| Compound | Space group | System | Functional | Volume per atom [Å³/atom] | lab value |
|---|---|---|---|---|---|
| Ca2Pd6Sb | C2/m | - | r²SCAN | 19.1 | - |
| Eu₂O₄V | I4/mmm | - | r²SCAN | 12.8 | volume = 13.22 Å³/atom (diffraction) |
| N₆₄Ta₆₃Zr | Fm-3m | spin polarization neglected | r²SCAN | 10.7 | - |
| NaO₇P₂Y | P2₁/m | - | r²SCAN | 14.8 | - |